Computed values

ordered Cd0.25Hg0.75Te [I-42m], (100) plane strained biaxially by -2%; HSE; theoretical VBM–CBM gap: 0.28 eV
Pd3Ga7 [Im-3m]; GGA-PBEsol; theoretical VBM–CBM gap: 0.00 eV
In5AlP6 [Pm]; PBE0-1/3; theoretical VBM–CBM gap: 2.88 eV
Zn2SiS4 [I-42d]; sX-LDA; theoretical VBM–CBM gap: 2.96 eV
VSn3S5Se3 [Cm]; PBEsol+DMFT; theoretical VBM–CBM gap: 0.00 eV
Cr4Mo [R-3m]; HSE; theoretical VBM–CBM gap: 0.00 eV
NaSeO4 [P-1]; RS-DDH; theoretical VBM–CBM gap: 7.06 eV
HfS2 [R-3m]; HSE; theoretical VBM–CBM gap: 1.80 eV; vs experiment: HfS2 (P-3m1): band gap = 2.02 eV (300 K, transmittance and thermoreflectance)
Hf2PtS2Se4 [Cm]; HSE06+D3(BJ); theoretical VBM–CBM gap: 1.48 eV
MnCu4ZnGaSn [P4/mmm]; PBEsol+SOC; theoretical VBM–CBM gap: 0.00 eV
BaLaNO [R3m], (0001) plane strained biaxially by -2.4%; HSE; theoretical VBM–CBM gap: 1.76 eV
POCl3 [Pmn21], at p = 4.5 GPa; evGW@r²SCAN; theoretical VBM–CBM gap: 8.71 eV